r2SCAN predicts that Co2Pt2Ni3 (R-3m) (-2.4% strain applied along the [1-100] axis) has a magnetization M of 0.95 μB/atom.
HSE06@PBE gives InAl5N6 (P3m1) (under biaxial strain of -1% in the (0001) plane) a calculated lowest direct band-gap energy E_dir of 2.532 eV.
PET-OMat-S (machine-learned potential) predicts that Ce2S2Te (P-3m1) (remark: without LO-TO splitting) has a highest optical phonon frequency at Γ of 241 1/cm.
PET-OMat-S (machine-learned potential) gives RuAg6Pd2 (Immm) a frequency of the lowest Γ-point optical mode (negative values denote imaginary frequencies) of 95.39 1/cm.
PBEsol gives Hf5W2 (R-3m) (remark: doubtful: the cells may differ in a second way, such as a distortion that only some of them made, so their differences needn't come from the stated change) a compression modulus of 140 GPa.
PBEsol gives Ta5Mo (Cmmm) (under 8 GPa) a volume of 16.6 Å³/atom.
PBEsol predicts that CaSnS2 (P4/nmm) (initial space group P21/m) has a Hill-averaged shear modulus G_H of 31.99 GPa, a VRH Young's modulus of 81.49 GPa, an elastic stiffness coefficient c11 of 108.9 GPa, an elastic stiffness coefficient c12 of 55.37 GPa and an elastic stiffness coefficient c13 of 19.53 GPa.
PBEsol predicts that FeIr9Cu2 (P4/mmm) (remark: doubtful) has a largest single-site spin moment (m_max) of 2.270 Bohr magnetons.
EAM (force field) predicts that Fe2Pt3Ni2 (Cm) (under biaxial strain of -3% in the (010) plane) has an E(ε) − E(0) of 16.38 meV atom⁻¹ and an average in-plane stress (tensile positive) of -6.953 GPa.
CAM-B3LYP+SOC predicts that SrPbCr2O8 (I-4m2) (on the lattice of SrCaCr2O8) has a calculated lowest direct band-gap energy E_dir of 6.476 eV, an elastic stiffness coefficient c11 of 162.6 GPa, an elastic stiffness coefficient c12 of 34.78 GPa, an elastic stiffness coefficient c13 of 62.38 GPa, an elastic stiffness coefficient c33 of 235.9 GPa and an elastic stiffness coefficient c44 of 21.25 GPa.
r2SCAN+D3(BJ) gives InSbS (C2/m) a volume of 29.5 Å³/atom.
GW (G₀W₀@r2SCAN) predicts that ordered Sn0.5Si0.5N (Ima2) has a calculated lowest direct band-gap energy E_dir of 2.407 eV.
HSE06 gives Ca2AlNbO6 (C2/m) a calculated lowest direct band-gap energy E_dir of 4.986 eV.
WC predicts that Nb3Au2 (I4/mmm) (-3% strain applied along the [001] axis) has a density of states within about 0.2 eV of the Fermi energy of 0.655 states/eV per atom.
PBEsol predicts that CrNiGe (P63/mmc) (remark: not the ground state) has a volumetric mass density of 8.443 g/cc, an average nearest-neighbour interatomic distance of 2.406 Å, a cell length a of 4.034 Å, a unit-cell parameter c of 5.117 Å and a ⟨d⟩ from the Ni site to its 11 NNs of 2.550 Å.
optB88-vdW predicts that IrPd2NiSi4 (Pm) has a density of states within about 0.4 eV of the Fermi energy of 0.250 states/eV per atom.
HSEsol predicts that C2N2 (Pbca) (+2% biaxial strain in the (001) plane, other dimensions held) has a calculated lowest direct band-gap energy E_dir of 6.257 eV.
PBEsol gives Ir5CoAl4 (P4/mmm) (under 10 GPa) a density of states within about 0.2 eV of the Fermi energy of 0.505 states/eV per atom, a spin polarization around the Fermi energy of -58.10 % and a largest single-site spin moment (m_max) of 1.915 Bohr magnetons.
PBEsol gives tetragonal tungsten bronze K0.6Li0.4NbO3 (P4/mbm) a volume of 12.7 Å³/atom.
PBEsol predicts that Nb8AlCo3Mo4 (Pm-3m) has a magnetization M of 0.13 μB/atom.
PET-OMat-S (machine-learned potential) gives FePdSe4 (P21/c) a volume of 18.2 Å³/atom.
LDA predicts that Ir2CdGa (Fm-3m) has an elastic stiffness coefficient c44 of 68.44 GPa, a Poisson's ratio (Hill) of 0.377, an isotropic aggregate V_P of 4.488 km s⁻¹, a S-wave velocity of the polycrystalline material of 1.996 km s⁻¹ and a θ_D from the mean sound velocity of 273.5 K.
HSE06 gives ordered W0.75Mo0.25O3 (I4mm) a volume of 13.9 Å³/atom.
PBEsol gives H3GaNF3 (Aem2) (+2.25% biaxial strain in the (010) plane) a volume of 9.2 Å³/atom. Experimentally, unstrained H3GaNF3 (Aem2) has a volume of 9.14 Å³/atom (diffraction).